First-principles data

When KPbBiF6 (Cmcm) is calculated with r2SCAN, the ΔHf is -2.70 eV per atom.
We ran our DFT code (r2SCAN) on SnS doped to 10^18.75 cm⁻³ with sodium and grown at 480 °C in 10^0 bar of hydrogen with the anion chemical potential a fraction 1 of the way from the anion-poor to the anion-rich limit (remark: hydrogen from H2 or its compound with the anion, whichever gives it the lower chemical potential; in holes, at the solubility limit) and found that its common logarithm of the doping limit per cubic centimetre is 20.45.
When ScPt2Sn (Fm-3m) is calculated with r2SCAN, the mean atomic volume is 17.7 Å³/atom. When it is measured, the volume is 17.28 Å³/atom (diffraction).
When CdS on Ga3InAs4 at +0.8% strain, anion first is calculated with PBEsol, the strain magnitude in the barrier is 0.191 %.
When Li2PbCl6 (R-3) is calculated with HSE06, the calculated direct band gap is 2.95 eV.
When a (0 1 1)-oriented surface of orthorhombic ScOF (scandium oxide fluoride) (Fddd) is calculated with r2SCAN, the ionisation energy is 7.40 eV.
We ran r2SCAN on M'-type gadolinium orthotantalate and found that its mean atomic volume is 12.6 Å³/atom. As measured, it has a volume of 12.61 Å³/atom (diffraction).
We ran r2SCAN+rVV10 on a (1 1 0)-oriented surface of monoclinic CsTlF2 (P21/m) and found that its surface energy σ is 0.23 J m-2.
When Ga2AsSb under +1.7% strain is calculated with PBEsol, the energy relative to the constituent binaries is 31.5 meV per atom.
We ran r2SCAN on MgSiO3 (C2221) and found that its mean atomic volume is 12.9 Å³/atom. Measurements on MgSiO3 (Pbca) find a volume of 10.41 Å³/atom (diffraction).
We ran r2SCAN on trigonal Ca2Co4Al9Si5 (P-3m1) and found that its mean atomic volume is 16.8 Å³/atom.
We ran r2SCAN on tetragonal SrAl4 (I4/mmm) and found that its mass per unit volume is 2.92 g/cm3, its formation energy ΔEcp relative to the most competing phases is -68 meV per atom, its E_coh is 3.49 eV per atom and its density of states at the Fermi level is 0.25 per eV per atom. Experimentally, it has a density of 2.948 g/cm³ (X-ray density).
We ran r2SCAN on a (10-10)-oriented surface of hexagonal WB2P4 (P63mc) and found that its surface energy σ is 2.14 J m-2.
We ran r2SCAN on a (10-10)-oriented surface of hexagonal Mo5N6 (P63/mcm) and found that its work function φ is 4.08 eV.
When the H/Ge4Si1/H slab under 1% compressive strain at a hole density of 5×10¹² cm⁻² is calculated with VASP (PBE, rigid bands), the Stark shift of Eg is 26 meV, the V_gate is 0.0889 V and the gate-stack CET is 1.89 nm.
When BAs doped to 10^17.4 cm⁻³ with silicon, grown at 850 °C in 10^−1 bar of hydrogen with the anion chemical potential a fraction 0 of the way from the anion-poor to the anion-rich limit, and subsequently annealed at 600 °C is calculated with HSE (25% exact exchange, 33% in cubic BN) defect energies in mass action, the log₁₀ of the hole density in cm⁻³ is 17.32, the log₁₀ of the charge carried by compensating defects in e per cm³ is 13.17 and the thermodynamic supersaturation is -0.494 eV.
We ran r2SCAN+rVV10 on TlPb2O2Br3 (C2/m) and found that its magnetic moment is 0.00 μB/atom.
We ran r2SCAN on tetragonal ThSiTe (P4/nmm) and found that its ΔHf is -0.98 eV per atom.
When a single Sn dopant in the polar phase of HfO2 at a relative chemical potential Δμ(O) of −3 eV is calculated with HSE06, the first-electron trap depth is 1.21 eV, the optical trap depth of the first electron is 2.52 eV and the binding energy Eb is 0.000 eV.
When Pt/Ir(111) at +2% strain, 110 °C is calculated with RPBE harmonic vibrations, the metal–CO stretching frequency for on-top CO is 469 cm^-1.
When V3Cu11Sb2 (P4mm) is calculated with LDA, the magnetic moment is 0.00 μB/atom.
We ran r2SCAN+rVV10 on rock-salt ScAs (Fm-3m) and found that its mean atomic volume is 20.3 Å³/atom. As measured, it has a volume of 20.39 Å³/atom (diffraction).
We ran PBE on monoclinic Ba2Ca(BO3)2 (C2/m) and found that its ΔHf is -2.85 eV per atom.
When monoclinic ScCI (C2/m) is calculated with r2SCAN+rVV10, the magnetic moment is 0.00 μB/atom.
We ran our DFT code (PBEsol) on SiC: 4H-SiC with 2 C added and 1 Si removed, structure 11bdb8 and found that its energy relative to the initial configuration is -3.40 eV.
When triclinic Rb6K2Nb2O9 (P-1) is calculated with LDA, the mean atomic volume is 20.4 Å³/atom.
When a (1 1 0)-oriented surface of cubic Li2RuGe (F-43m) is calculated with r2SCAN, the work function φ is 3.39 eV.
When tetragonal Ga2Zr2TeSe (P4mm) is calculated with r2SCAN+rVV10, the mass per unit volume is 7.11 g/cm3, the formation energy ΔEcp relative to the most competing phases is 72 meV per atom, the E_coh is 4.80 eV per atom and the density of states at the Fermi level is 0.45 per eV per atom.
We ran r2SCAN+rVV10 on tetragonal Ra3BiBO3 (P-421m) and found that its mean atomic volume is 26.6 Å³/atom.
When MgTeO4 (I41md) is calculated with r2SCAN, the calculated band-gap energy is 0.72 eV.
When trigonal NaSrErF6 (P3) is calculated with r2SCAN, the ΔHf is -4.11 eV per atom.
When monoclinic Al2RhV3O12 (C2/m) is calculated with r2SCAN, the mass per unit volume is 4.15 g/cm3, the formation energy ΔEcp relative to the most competing phases is 10 meV per atom and the E_coh is 5.89 eV per atom.